DFT results

ZnCdI4 in P2221, on the lattice of ZnCdAt4 by DD-RSH-CAM => calculated lowest direct band-gap energy E$_{dir}$ 4.691 eV
K2AgSb in Cmcm, -0.75% uniaxial strain along [100] by WC => average volume per atom 32.9 A^3/atom [experiment: unstrained K2AgSb (C2221): volume 33.97 Å³/atom (diffraction)]
wurtzite indium monoarsenide, (0001) plane strained biaxially by -1.5% by PET-OMAD-S (machine-learned potential) => lattice thermal conductivity (κ$_{xx}$ + κ$_{yy}$ + κ$_{zz}$)/3 at 300 K 18.18 W/m-K, lattice thermal conductivity perpendicular to the c axis at 300 K 17.27 W/m-K, κ$_L$ along the c axis at 300 K 19.99 W/m-K, isotopically pure lattice thermal conductivity κ$_{pure}$ at 300 K, averaged over x, y and z 18.20 W/m-K [experiment: InAs (P63mc): thermal conductivity 14 W/(m K) (nanostructure, 70 nm, along c, 295 K, 3-omega on suspended single nanowires)]
MoTiSiC3 in P3m1 by r2SCAN => formation enthalpy 0.02 eV atom⁻¹
CaLa$_2$Hg$_3$ in P4/mmm, tetragonal by BEEF-vdW => average volume per atom 30.2 A^3/atom
ordered Cd$_{0.6}$Zn$_{0.2}$Hg$_{0.2}$Se$_{0.6}$Te$_{0.4}$ in Cm, monoclinic by HISS => calculated energy band gap 1.15 eV
SnGeSe4 in C2, -3% uniaxial strain along [100], other dimensions held by PET-OMat-S (machine-learned potential) => softest optical mode frequency at q = 0 (negative if unstable) 43.50 cm-1
RaSrSTe in R3m, rhombohedral, constrained to the BaSrSTe lattice by HSE06 => calculated lowest direct band-gap energy E$_{dir}$ 2.897 eV
ordered Mg$_{0.5}$Hg$_{0.5}$O in R-3m, rhombohedral, pressure: 8 GPa by PBEsol => average volume per atom 12.4 A^3/atom
KAgPtF$_6$ in P312, trigonal, constrained to the RbAgPtF$_6$ lattice by r2SCAN => static relative permittivity 5.9
MnCo$_3$Al$_2$ in P4/mmm, tetragonal by PBEsol+DMFT => max. long-lived d moment (PM state) 3.366 μB, maximum short-time (τ = 0) d-shell moment 3.565 μB
zinc-blende ZnO, -2.4% strain along the [110] axis, no transverse cell relaxation by DD-RSH-CAM => calculated energy band gap 3.81 eV [experiment: unstrained ZnO (zinc blende, F-43m): band gap 3.27 eV]
Mg$_6$SeS$_5$ in P-62m, hexagonal by HSE06 => calculated lowest direct band-gap energy E$_{dir}$ 4.231 eV
Tl$_3$BiSe$_4$ in I4/mmm, tetragonal by PET-MAD-S 1.6 (machine-learned potential) => Voigt–Reuss–Hill shear modulus 14.79 GPa, modulus of elasticity (Hill average) 39.51 GPa, elastic stiffness c11 74.79 GPa, elastic stiffness c12 38.43 GPa, elastic stiffness c13 19.99 GPa, elastic stiffness c33 60.55 GPa
CuSiSO2 in Pmc21 by LDA => electronic density of states near the Fermi level (within about 0.4 eV) 0.345 states/eV per atom, max. atomic spin moment m$_s$ 0.000 μB
ordered GaP$_{0.6}$As$_{0.4}$ in I-4m2, tetragonal by PBE0 => calculated lowest direct band-gap energy E$_{dir}$ 2.686 eV [experiment: GaP0.6As0.4 (alloy, F-43m): smallest direct gap 2.16 eV (polycrystal, 1e+17 carriers per cm³, 300 K, electroreflectance)]